Computed values

Q: What does r²SCAN give for MgCuZn2 [#194]?
A: The V/N is 15.4 A^3/atom.

Task: estimate the GGA-PBEsol result for Pb2SnS2Te [#164] (at 2 GPa).
Answer: V/N 26.4 A^3/atom

Task: estimate the Stillinger-Weber (force field) result for CdHg5S2Se4 [#1].
Answer: V/N 27.0 A^3/atom

Q: What does PET-MAD-S 1.6 (machine-learned potential) give for WMoGeSi3 [#38]?
A: The V/N is 13.7 A^3/atom.

Q: What does r²SCAN give for YFe2Ge2 [#139] (remark: doubtful: it relaxed to a cell whose proportions differ from the given one's by over 8%)?
A: The V/N is 16.7 A^3/atom.

Task: estimate the GGA-PBEsol result for La2AsS [#123].
Answer: V/N 26.5 A^3/atom

Task: estimate the HSE result for InAsO2 [#166].
Answer: V/N 14.4 A^3/atom

Q: What does GGA-PBEsol give for CaAuZn2Si [I4mm] (-2.4% uniaxial strain along [100])?
A: The V/N is 18.1 A^3/atom.

Task: estimate the GGA-PBEsol result for MgMoN2 [P63/mmc].
Answer: V/N 9.6 A^3/atom
Experiment gives it a volume of 9.68 Å³/atom (298 K, diffraction).

Task: estimate the r²SCAN result for BaMgAu2Al2 [#164].
Answer: V/N 23.2 A^3/atom

Q: What does r²SCAN give for L12 ScRh3?
A: The V/N is 14.8 A^3/atom.
Experimentally, it has a volume of 14.81 Å³/atom (diffraction).

Q: What does GGA-PBEsol give for ZnSnAsSb [#9]?
A: The V/N is 27.9 A^3/atom.